HSE gives layered perovskite MgRb2F4 a theoretical electronic band gap of 8.45 eV.

GGA-PBE predicts that hexagonal CdAuLa (space group No. 189) has an E_form of -0.68 eV atom⁻¹.

GGA-PBE predicts that tetragonal AlCuFe2 (space group No. 139) has a mass density of 6.86 g/cm^3, a decomposition energy (negative if stable) of 42 meV per atom, an atomisation energy per atom of 4.35 eV atom⁻¹ and a DOS at the Fermi level of 0.45 per eV per atom.

r²SCAN predicts that hexagonal Bi5Ti3Ba (space group No. 191) has an E_form of -0.46 eV atom⁻¹.

r2SCAN+D4 predicts that triclinic P2O2Cl8 (space group No. 2) has a theoretical lowest direct bandgap of 3.67 eV.

r²SCAN predicts that cubic Pt3CaS4 (space group No. 223) has an average volume per atom of 18.2 Å3/atom.

r2SCAN linear response, Monte Carlo gives FeF4 (space group I4/mmm) a T_N (linear response) of 41 K.

r²SCAN predicts that monoclinic InPt2Ba2 (space group No. 15) has a mass density of 9.37 g/cm^3, a decomposition energy (negative if stable) of -3 meV per atom, an atomisation energy per atom of 4.41 eV atom⁻¹ and a DOS at the Fermi level of 0.30 per eV per atom.

GGA-PBE gives cubic perovskite SrFeO3 (space group Pm-3m) a mass density of 5.61 g/cm^3, a decomposition energy (negative if stable) of -14 meV per atom, an atomisation energy per atom of 5.17 eV atom⁻¹ and a DOS at the Fermi level of 0.22 per eV per atom. In the lab, it shows a density of 5.488 g/cm³ (perovskite, from unit-cell volume).

r²SCAN predicts that trigonal LuCl3 (space group No. 162) has an average volume per atom of 30.6 Å3/atom.

HSE06 with spin-orbit coupling gives tetragonal Bi3Ba4KO (space group No. 140) an Eg,dir − Eg (HSE06+SOC) of 0.11 eV and an Eg(HSE06) − Eg(HSE06+SOC) of 0.24 eV.

HSE gives orthorhombic ThRa2O4 (space group No. 55) a theoretical electronic band gap of 4.18 eV.

r2SCAN with spin-orbit coupling predicts that orthorhombic Cs2GeI4Br2 (space group No. 44) has a r2SCAN Rashba coefficient αR at the CBM of 0.72 eV Å, a fraction of the CBM spin texture along a single axis (r2SCAN) of 99 %, a r²SCAN-calculated overall uniaxial share of spin polarisation at the conduction band edge of 98 % and a valley splitting at the valence band maximum (r2SCAN) of 0.000 meV.

r²SCAN gives orthorhombic Ni2MgLu6 (space group No. 71) a magnetic moment per atom of 0.00 Bohr magnetons per atom.

GGA-PBE gives LiIrGa3 (space group R-3m) a magnetic moment per atom of 0.00 Bohr magnetons per atom.

r²SCAN predicts that cubic HfPbO3 has an average volume per atom of 14.1 Å3/atom. As measured, HfPbO3 (Pbam) has a volume of 13.97 Å³/atom (diffraction).

GGA-PBE gives monoclinic BeLiN (space group No. 14) an average volume per atom of 8.0 Å3/atom. When it is measured, the volume is 8.58 Å³/atom (diffraction).

r2SCAN+U predicts that triclinic MnAgF6 (space group No. 2) has an average volume per atom of 12.7 Å3/atom.

HSE predicts that trigonal AgSbP2Se6 (space group No. 163) has a theoretical electronic band gap of 1.80 eV.

r2SCAN+rVV10 gives cubic LuNaRb2F6 (space group No. 225) a mass density of 4.87 g/cm^3, a decomposition energy (negative if stable) of -10 meV per atom and an atomisation energy per atom of 4.86 eV atom⁻¹.

GGA-PBE gives Fe2SeI4 (space group C2) an energy of the lowest non-altermagnetic order relative to the lowest altermagnetic order of 3.7 meV per magnetic atom, a mean altermagnetic band splitting of 0.059 eV and a maximum altermagnetic spin splitting of 0.37 eV.

r2SCAN+U gives tetragonal MnRbCl4 (space group No. 123) an average volume per atom of 29.7 Å3/atom.

r²SCAN predicts that BaNi5InP2 (space group P4/mmm) has an average volume per atom of 15.8 Å3/atom.

r²SCAN gives orthorhombic FeGe2Se5 (space group No. 20) a magnetic moment per atom of 0.00 Bohr magnetons per atom.